DFT results

| crystal | space group | case | measured | functional | remark | result |
|---|---|---|---|---|---|---|
| CaMgAsO4F | C2/c | at 4 GPa | CaMgAsO4F (tilasite, C2/c) at ambient pressure: density 3.77 g/cm³ (single crystal); CaMgAsO4F (C2/c): a = 6.683, b = 8.95 Å (X-ray diffraction, on the paper's own axes) | DFT (r2SCAN) | - | length of lattice vector a 6.602 Å; unit-cell parameter b 8.871 Å; lattice parameter c 6.938 Å; mass density 3.956 g/cm3; mean NN distance 1.803 Å; shortest Ca–neighbor distance in the first coordination shell 2.226 Å |
| Ta3NbW2C3 | P3m1, #156 | - | - | DFT (r2SCAN) | - | length of lattice vector a 3.098 Å; lattice parameter c 14.48 Å; mass density 14.34 g/cm3; mean NN distance 2.166 Å |
| Ba2Au4ZnGaIn2 | C222, #21 | - | - | DFT (PBEsol) | - | length of lattice vector a 6.351 Å; unit-cell parameter b 11.77 Å; lattice parameter c 6.400 Å; mass density 9.903 g/cm3; mean NN distance 2.871 Å |
| Mg2Co3Ga | R-3m, #166 | - | - | DFT (r2SCAN) | - | length of lattice vector a 4.897 Å; lattice parameter c 12.06 Å; mass density 5.870 g/cm3; mean NN distance 2.583 Å; shortest Ga–neighbor distance in the first coordination shell 2.458 Å; longest center-to-vertex distance in the Ga coordination polyhedron 2.458 Å |
| ScTi5W2Zn4 | I4/mmm, #139 | - | - | DFT (r2SCAN) | - | length of lattice vector a 4.539 Å; lattice parameter c 18.87 Å; mass density 7.804 g/cm3; mean NN distance 2.734 Å |
| CSe2 | Cmce, #64 | P = 6 GPa | - | HSE06+D3 | doubtful: two programs disagree under rVV10 | length of lattice vector a 5.668 Å; unit-cell parameter b 5.182 Å |
| Ga3Al5N8 | P3m1, #156 | - | - | DFT (r2SCAN) | - | length of lattice vector a 3.134 Å; lattice parameter c 20.26 Å; mass density 4.394 g/cm3; mean NN distance 1.902 Å |
| Sc3Y2GaN6 | P-6m2 | - | - | DFT (r2SCAN) | - | length of lattice vector a 3.825 Å; lattice parameter c 13.65 Å; mass density 4.477 g/cm3; mean NN distance 2.137 Å |
| Y2Co2In | Immm, #71 | - | - | DFT (r2SCAN) | - | length of lattice vector a 4.276 Å; unit-cell parameter b 5.704 Å; lattice parameter c 8.448 Å; mass density 6.617 g/cm3; mean NN distance 2.617 Å; average distance from In to its 4 nearest neighbors 2.764 Å |
| wurtzite BeTe | P6_3mc, #186 | biaxially strained by +1.2% in the (0001) plane | unstrained BeTe (zincblende, F-43m): density 5.09 g/cm³ (calculated (X-ray) density) | DFT (r2SCAN) | - | length of lattice vector a 4.037 Å; lattice parameter c 6.566 Å; mass density 4.896 g/cm3; mean NN distance 2.463 Å; shortest Be–neighbor distance in the first coordination shell 2.463 Å; longest center-to-vertex distance in the Be coordination polyhedron 2.471 Å |
| Nd2Ni2GeSi | P-6m2, #187 | - | - | DFT (PBEsol) | - | length of lattice vector a 4.074 Å; lattice parameter c 7.814 Å; mass density 7.492 g/cm3; mean NN distance 2.583 Å |
| NiAgIn4 | P4/mmm | - | - | DFT (r2SCAN) | - | length of lattice vector a 4.443 Å; lattice parameter c 6.559 Å; mass density 8.028 g/cm3; mean NN distance 2.708 Å |
| Mg3BN3 | P4/mmm, #123 | P = 5 GPa | Mg3BN3 (hexagonal, Mg3BN3(I), low-pressure phase, P63/mmc): density 2.39 g/cm³ | DFT (r2SCAN) | - | length of lattice vector a 3.038 Å; lattice parameter c 7.758 Å; mass density 2.916 g/cm3; mean NN distance 1.735 Å; shortest Mg–neighbor distance in the first coordination shell 1.997 Å; longest center-to-vertex distance in the Mg coordination polyhedron 2.217 Å |
| BaZn2GaSn | Fmm2, #42 | - | - | DFT (r2SCAN) | doubtful: the k-mesh, or the interpolation on it, may be too coarse | length of lattice vector a 6.491 Å; unit-cell parameter b 6.531 Å |
| Li2HfCl6 | R-3 | -2% uniaxial strain along [11-20] | - | HSE06+D3 | - | length of lattice vector a 6.309 Å; lattice parameter c 18.00 Å; mass density 3.295 g/cm3; mean NN distance 2.456 Å; shortest Cl–neighbor distance in the first coordination shell 2.435 Å; longest center-to-vertex distance in the Cl coordination polyhedron 2.563 Å |
| In2PSb | C2/m | - | - | DFT (PBEsol) | - | length of lattice vector a 6.814 Å; unit-cell parameter b 3.945 Å; lattice parameter c 7.438 Å; mass density 6.673 g/cm3; mean NN distance 2.808 Å; average distance from Sb to its 6 nearest neighbors 3.048 Å |
| KZrPO5 | C2/c, #15 | - | - | DFT (r2SCAN) | - | length of lattice vector a 7.025 Å; unit-cell parameter b 9.203 Å; lattice parameter c 7.554 Å; mass density 3.648 g/cm3; mean NN distance 1.772 Å; interaxial angle β in the conventional cell 115.9 ° |
| Cd4Zn3S6Se | R3m | - | - | hybrid DFT (HSE06) | - | length of lattice vector a 4.034 Å; lattice parameter c 70.07 Å; mass density 4.627 g/cm3; mean NN distance 2.446 Å; shortest Zn–neighbor distance in the first coordination shell 2.340 Å; longest center-to-vertex distance in the Zn coordination polyhedron 2.457 Å |
| TiMoGeC3 | P3m1, #156 | - | - | DFT (r2SCAN) | - | length of lattice vector a 3.345 Å; lattice parameter c 15.66 Å; mass density 5.525 g/cm3; mean NN distance 2.006 Å; shortest Ge–neighbor distance in the first coordination shell 1.988 Å; longest center-to-vertex distance in the Ge coordination polyhedron 2.085 Å |
| Ba4Tl3InAs4 | Cm, #8 | - | - | DFT (PBEsol) | - | length of lattice vector a 22.97 Å; unit-cell parameter b 4.578 Å; lattice parameter c 7.930 Å; mass density 6.693 g/cm3; mean NN distance 2.998 Å; interaxial angle β in the conventional cell 110.2 ° |
| BaTiN2 | I-42d, #122 | - | - | DFT (r2SCAN) | - | length of lattice vector a 5.783 Å; lattice parameter c 8.152 Å; mass density 5.194 g/cm3; mean NN distance 2.136 Å; shortest Ti–neighbor distance in the first coordination shell 1.922 Å; longest center-to-vertex distance in the Ti coordination polyhedron 1.922 Å |